DFT results

hexagonal BN (P6_3mc) | HSE06 | computed Eg^dir 9.12 eV; vs experiment: BN (hexagonal (layered), P63/mmc): smallest direct gap 6.42 eV (film, 300 K, photocurrent excitation spectroscopy)
hexagonal CrN2 (chromium nitride) (P6_3/mmc) | GGA-PBE | bulk modulus B0 319 GPa; vs experiment: bulk modulus 286 GPa (in situ high-pressure X-ray diffraction)
cubic perovskite RbPbBr3 | HSEsol | computed energy band gap 2.02 eV
rhombohedral Bi2Sn2Sb2Te2Se3 (R-3m) | GGA-PBE | formation energy from the elements -0.29 eV atom⁻¹
hexagonal RbRhO2 (rubidium rhodium oxide) (P6_3/mmc) | GGA-PBE | formation energy from the elements -0.95 eV atom⁻¹
rhombohedral KNb2MoF6 (potassium niobium molybdenum fluoride) (R-3m) | r2SCAN+U | volume per atom 15.9 A^3/atom
VNiAs (Pnma) | r²SCAN | ρ 7.72 g/cc | cohesive energy 4.57 eV atom⁻¹ | DOS at EF 0.41 per eV per atom
defect chalcopyrite ZnGa2S4 (I-4) | HSEsol | computed Eg^dir 3.53 eV | ρ 3.87 g/cc | energy relative to competing phases -31 meV per atom; vs experiment: density 3.8 g/cm³ (thiogallate)